Simulation summary

At the PET-OMat-S (machine-learned potential) level, antifluorite Mg₂Si shows a formation enthalpy of -0.15 eV/atom. When it is measured, the formation enthalpy is -67 kJ/mol.

At the DFT (LDA) level, orthorhombic Mo₂C (remark: doubtful: it includes the strain energy of another functional's geometry) shows a formation enthalpy of -0.20 eV/atom. Experimentally, it has a formation enthalpy of -52.3 kJ/mol, or -0.181 eV/atom (orthorhombic, 298 K).

At the DFT-PBEsol level, AlGaIn₃Sb₅ (space group R3m, rhombohedral) shows a formation enthalpy of -0.07 eV/atom.

At the PBE+D3(BJ) level, rhombohedral Al₄C₃ (remark: doubtful: it includes the strain energy of another functional's geometry) shows a formation enthalpy of -0.15 eV/atom. Experiment gives it a formation enthalpy of -215.5 kJ/mol (298 K).